Q: What does r2SCAN+U give for MnO2 (Fd-3m)?
A: The largest site-resolved magnetic moment is 2.70 Bohr magnetons and the E(lowest non-FM order) − E(FM) is 5 meV per magnetic atom.
Experimentally, MnO2 (rutile, P42/mnm) has an ordered moment of 2.34 μB (for Mn, neutron scattering).